Simulation summary

With HSE06+D3, we obtain for Bi2CoO6Sn in P21/c a calculated direct band gap of 3.80 eV and a volumetric mass density of 9.24 g/cm³.
With DFT-r2SCAN, we obtain for BeGa2Te2 in I41/amd a calculated direct band gap of 1.54 eV.
With DFT-HSE06, we obtain for B4Cs2Pb5Se12 in P1 a calculated direct band gap of 1.90 eV and a calculated band gap including spin-orbit coupling of 1.47 eV.
Calculations on Be2Cu2GeO5 in Cc with DFT-r2SCAN yield a calculated direct band gap of 0.61 eV.
As measured, Bi2S3 (Pnma) has a smallest direct gap of 1.7 eV (electrodeposited film). Calculations on Bi2S3 in R-3m with r²SCAN+rVV10 yield a calculated direct band gap of 0.98 eV.
With DFT-HSE06, we obtain for La3O6Y in C2/m a calculated direct band gap of 5.42 eV and a calculated band gap including spin-orbit coupling of 5.25 eV.
Calculations on F6GeRb2 in Immm with DFT-r2SCAN yield a calculated direct band gap of 4.40 eV.
With DFT-HSE06, we obtain for B4Mg in Pnma a calculated direct band gap of 1.10 eV.
With DFT-r2SCAN, we obtain for K2Nb3O11Ta in P1 a calculated direct band gap of 3.19 eV.
With DFT-HSE06, we obtain for Bi2CaO4 in C2/m a calculated direct band gap of 3.18 eV.
With DFT-HSE06, we obtain for Mo2O5 in C2/c a calculated direct band gap of 1.34 eV and a volumetric mass density of 4.30 g/cm³.
In the lab, SrTe (Fm-3m) shows a smallest direct gap of 3.6 eV (optical spectroscopy). Calculations on SrTe in P4/nmm with DFT-HSE06 yield a calculated direct band gap of 1.76 eV.
Calculations on Cd7Cr22S40 in C2 with DFT-HSE06 yield a calculated direct band gap of 0.81 eV.
Calculations on B5C2 in C2/c with DFT-HSE06 yield a calculated direct band gap of 3.97 eV.
Calculations on K2Na2CdSbAs in R3m with DFT-HSE06 yield a calculated direct band gap of 1.24 eV and a calculated band gap including spin-orbit coupling of 0.89 eV.
With r²SCAN+rVV10, we obtain for AlCrGeSe5 in Cm a calculated direct band gap of 0.71 eV.
With DFT-HSE06, we obtain for Al6O12W in P-1 a calculated direct band gap of 3.68 eV, a volumetric mass density of 5.18 g/cm³ and a decomposition energy (negative if stable) of 77 meV atom⁻¹.
Calculations on LuIrO4 in Pnnm with DFT-r2SCAN yield a calculated direct band gap of 0.86 eV.
With DFT-HSE06, we obtain for Cs3S10Sc3Ti2 in Cm a calculated direct band gap of 1.33 eV and a calculated band gap including spin-orbit coupling of 1.32 eV.
Calculations on GeS2 in Fd-3m with DFT-HSE06 yield a calculated direct band gap of 1.40 eV.
Calculations on cubic Ge2Lu2O7 with DFT-HSE06 yield a calculated direct band gap of 5.40 eV and a calculated band gap including spin-orbit coupling of 5.19 eV.
With r²SCAN+rVV10, we obtain for ClF3Tc in P63/m a calculated direct band gap of 1.64 eV.
With DFT-r2SCAN, we obtain for BaBi4Cd2Mg3 in P-3m1 a calculated direct band gap of 0.16 eV.
Measurements on AgGaO2 (Pna21) find a band gap of 2.19 eV (powder). Calculations on AgGaO2 in I-42d with r²SCANh yield a calculated direct band gap of 1.46 eV, a volumetric mass density of 6.46 g/cm³ and a decomposition energy (negative if stable) of 72 meV atom⁻¹.